Simulation summary

LiZr3 (No. 139), W(Li), 1 of 8 replaced by LDA → D(E) averaged from about 0.4 eV below to about 0.4 eV above E_F 1.122 states/eV per atom
MoIr2Co (No. 38), Vac(Ir)[0] (site 2 of 3), supercell of 32 atoms by HSE (remark: doubtful) → total magnetic moment per cell 12.02 μB
Mg14MnBi (No. 187), Cd(Mg) (next to 2 Bi and 10 Mg), 1 of 42 replaced by HSE12s → D(E) averaged from about 0.4 eV below to about 0.4 eV above E_F 0.380 states/eV per atom, spin polarization ratio near the Fermi energy -10.76 %, total magnetic moment per cell 13.88 μB, largest local magnetic moment (spin contribution) 4.786 μB
CuGeO3, nanosheet by N12-SX → CBM depth below vacuum 4.47 eV
CaV2O6 (No. 15), (001) slab, 8.3 Å thick layer by MS-PBEl (remark: doubtful: it includes the strain energy of another functional's geometry) → surface energy per unit area 0.46 J/m^2
LaYBi2 (No. 166), (11-20) slab, 11.3 Å thick layer by TM → work function Φ 3.67 eV
Mn2ZnGa (No. 225), (110) slab, 8.3 Å thick layer by r²SCAN → work function Φ 4.30 eV
Pb3SnSe3Te (No. 99) by HSE (remark: doubtful: the gap is so narrow that the bands may be crossed or inverted) → computed minimum direct energy gap 0.177 eV
In2Al3GaP4As2 (No. 5) by LDA → harmonic mean of the directional hole effective masses 0.202 m_e
BaNiZnAs2 (No. 119), (100) slab, 4.1 Å thick layer by r²SCAN → D(E) averaged from about 0.2 eV below to about 0.2 eV above E_F 0.771 states/eV per atom
PdIn (No. 12), Hg(In) (next to 5 In and 6 Pd), 1 of 15 replaced by LDA (remark: doubtful: it includes the strain energy of another functional's geometry) → substitution energy 0.28 eV
Hf5NbRh4 (No. 123) by GGA-PBEsol → softest optical mode frequency at q = 0 (negative if unstable) 41.02 cm-1
AuAg2Sn2 (No. 107) by LDA → D(E) averaged from about 0.4 eV below to about 0.4 eV above E_F 0.365 states/eV per atom
CoCl3 (P-31m), sheet, 3 layers by HSE → computed minimum direct energy gap 3.419 eV
Ruddlesden-Popper Rb3Cd2Cl7 by LDA (remark: doubtful) → harmonic mean of the directional hole effective masses 1.764 m_e
SrWGaO5 (No. 15), (110) slab, 10.3 Å thick layer by rMS-RPBEl → work function Φ 2.25 eV
Ba2NH (P-3m1), S substituting for N, 1 in 9 by HSE (remark: doubtful: it includes the strain energy of another functional's geometry) → substitution energy -1.64 eV
Ca5Ge3H (No. 140) by r²SCAN → a-axis lattice constant 7.722 Å, c 14.43 Å [observed: a = 7.722, c = 14.66 Å]
Sn2Si4CGe5 (No. 146) by PET-OMat-S (machine-learned potential) → single-crystal elastic constant C44 38.09 GPa, VRH Poisson's ratio 0.249, estimated Vickers hardness (empirical correlation) 6.216 GPa, polycrystalline P-wave velocity 5.162 km s⁻¹, transverse sound velocity v_t of the polycrystalline aggregate 2.985 km s⁻¹, θ_D from the mean sound velocity 353.6 K
LiTaIrAl (No. 216), Vac(Ir)[0], vs. pure elements, 32 atoms/cell by LDA (remark: doubtful: it includes the strain energy of another functional's geometry) → energy of formation 6.40 eV
CuRhSnSe4 (No. 74), Cd(Rh), 1 of 4 replaced by HSE (remark: doubtful) → total magnetic moment per cell 0.032 μB, largest local magnetic moment (spin contribution) 0.007 μB
Ag2ZnCl4 (I-4), Ga substituting for Zn, 1 in 5 by r²SCAN → a-axis lattice constant 5.730 Å, c 11.03 Å, ⟨d_NN⟩ (dopant site, 4-fold coordination) 2.432 Å, ΔV_atom/V_atom 1.221 %
SrNiAs2 (No. 63) by r²SCAN → a-axis lattice constant 4.430 Å, b lattice parameter 16.36 Å, c 4.413 Å, mass density 6.152 g/cm³, nearest-neighbor distance averaged over all atoms 2.591 Å, minimum interatomic distance 2.359 Å
ZrSiP2 (No. 1) by r²SCAN → a-axis lattice constant 3.638 Å, b lattice parameter 3.717 Å, c 5.347 Å